When zinc-blende SiGe (space group F-43m) is calculated with GFN1-xTB (tight binding), the arithmetic mean of the Voigt and Reuss shear moduli is 39.32 GPa, the polycrystalline Young's modulus (Hill) is 100.7 GPa, the E − E(Pmm2) is 14.34 meV per atom, the Voigt-Reuss-Hill Poisson ratio ν$_{VRH}$ is 0.280 and the H$_{V}$ (empirical estimate) is 5.937 GPa.
We ran DFT-PBEsol on orthorhombic TaGaCd$_{2}$P$_{4}$ (space group #25) and found that its arithmetic mean of the Voigt and Reuss shear moduli is 17.77 GPa, its polycrystalline Young's modulus (Hill) is 49.27 GPa, its Voigt-Reuss-Hill Poisson ratio ν$_{VRH}$ is 0.386, its polycrystalline longitudinal sound velocity is 4.201 km/s, its transverse sound velocity v$_{t}$ of the polycrystalline aggregate is 1.811 km/s and its Debye characteristic temperature from elastic data is 214.3 K.
When orthorhombic indium monobromide (space group #63) is calculated with DFT (LDA), the arithmetic mean of the Voigt and Reuss shear moduli is 11.19 GPa and the polycrystalline Young's modulus (Hill) is 29.52 GPa.
We ran MACE-MPA-0 (machine-learned potential) on orthorhombic Cr$_{2}$TaCN$_{2}$ (space group #38) and found that its arithmetic mean of the Voigt and Reuss shear moduli is 137.2 GPa, its polycrystalline Young's modulus (Hill) is 350.1 GPa, its Voigt-Reuss-Hill Poisson ratio ν$_{VRH}$ is 0.276, its polycrystalline longitudinal sound velocity is 6.716 km/s, its transverse sound velocity v$_{t}$ of the polycrystalline aggregate is 3.737 km/s and its Debye characteristic temperature from elastic data is 592.3 K.
We ran PET-OMat-S (machine-learned potential) on trigonal NbSiC$_{2}$ (space group #156) and found that its arithmetic mean of the Voigt and Reuss shear moduli is 47.62 GPa, its polycrystalline Young's modulus (Hill) is 131.7 GPa, its C11 is 312.9 GPa, its C12 is 106.7 GPa, its C13 is 120.5 GPa and its C33 is 368.1 GPa.
We ran SevenNet-0 (machine-learned potential) on cubic Ga$_{4}$PN$_{3}$ (space group #215) and found that its arithmetic mean of the Voigt and Reuss shear moduli is 41.06 GPa, its polycrystalline Young's modulus (Hill) is 106.8 GPa, its C11 is 128.3 GPa, its C12 is 69.40 GPa, its C44 is 51.27 GPa and its Voigt-Reuss-Hill Poisson ratio ν$_{VRH}$ is 0.300.
We ran SevenNet-0 (machine-learned potential) on tetragonal SrCaGe$_{2}$O$_{6}$ (space group #123) and found that its arithmetic mean of the Voigt and Reuss shear moduli is 108.5 GPa, its polycrystalline Young's modulus (Hill) is 267.5 GPa, its C11 is 286.7 GPa, its C12 is 108.7 GPa, its C13 is 104.9 GPa and its C33 is 290.0 GPa.
We ran DFT-r2SCAN on hexagonal cadmium monosulfide (space group #186) (on the lattice of CdSe) and found that its arithmetic mean of the Voigt and Reuss shear moduli is 19.19 GPa, its polycrystalline Young's modulus (Hill) is 48.05 GPa, its C11 is 59.74 GPa, its C12 is 21.62 GPa and its C13 is 15.95 GPa. When unstrained CdS (P63mc) is measured, the shear modulus is 15 GPa, the Young's modulus is 45 GPa, the C11 is 90.7 GPa, the C12 is 53.2 GPa and the C13 is 51 GPa.